DFT results

LiIn [Pm-3m, no. 221]
functional: PBE
mean atomic volume: 19.9 Å³ per atom
experimental value: LiIn (Fd-3m): volume 19.53 Å³/atom (diffraction)

rhombohedral Sb, -1.5% biaxial strain in the (10-10) plane
functional: PBEsol
remark: doubtful
intraband plasma frequency ωp (isotropic average): 2.946 eV
product of resistivity and electron mean free path, averaged over directions: 57.92 10⁻¹⁶ Ω m²